DFT results

Q: What does r2SCAN+U give for CaMnO₂ (space group P2₁/m, monoclinic)?
A: The volumetric mass density is 4.29 g/cm^3 and the energy relative to the most stable decomposition products is 21 meV per atom.

Task: estimate the PBE result for La₂MgNiO₆ (space group P2₁/c, monoclinic).
Answer: volume per atom 12 Å^3/atom

Task: estimate the r2SCAN+rVV10 fit to orders result for V3O2F4 (space group P41212) (transition: Curie).
Answer: MFA Curie temperature from a fit to different magnetic orderings 773 K, Weiss temperature θ from a fit to spin-configuration energies 772 K, width of the magnon spectrum from mapping the energies of magnetic orders onto a spin model 286 meV and spin stiffness D (fit to magnetic orderings) 197 meV Å²

Task: estimate the r2SCAN result for Ti₂GeN (space group P6₃/mmc, hexagonal).
Answer: net spin moment 0.0 μB/atom

Q: What does r2SCANh give for scheelite-type PbWO4 (space group I41/a)?
A: The volume per atom is 15 Å^3/atom.
When PbWO4 (I41/a) is measured, the volume is 14.99 Å³/atom (290 K, diffraction).

Q: What does r2SCAN+U give for FeRe2O8 (space group C2/m)?
A: The enthalpy of formation is -1.8 eV per atom.

Task: estimate the an optimally tuned hybrid (PBE-based) result for AcCuCl₄ (space group I4₁/a, tetragonal).
Answer: SR exact-exchange weight from optimal tuning 34.0 % and WF spread Ω for the orbital used to tune the hybrid 1.76 Å²

Task: estimate the diffusion Monte Carlo on cohesion (with LDA's fixed nodes, against r2SCAN) result for barium trisulfide (BaS₃) (space group P4̄2₁m, tetragonal).
Answer: change in cohesive energy on going from DFT to diffusion QMC 0.00 eV per atom